First-principles data

Within r2SCAN+U, copper(I) ferrite (#122) is found to have a magnetic moment of 0.00 Bohr magnetons per atom. As measured, CuFeO2 (delafossite, rhombohedral, R-3m) has a saturation moment per atom of 1.25 μB (powder, in a saturating field, 8 K, pulsed-field magnetization).

GeSi2As3 (Cmc21) was studied in r2SCAN+rVV10, where its atomic volume equals 23.2 Å^3/atom.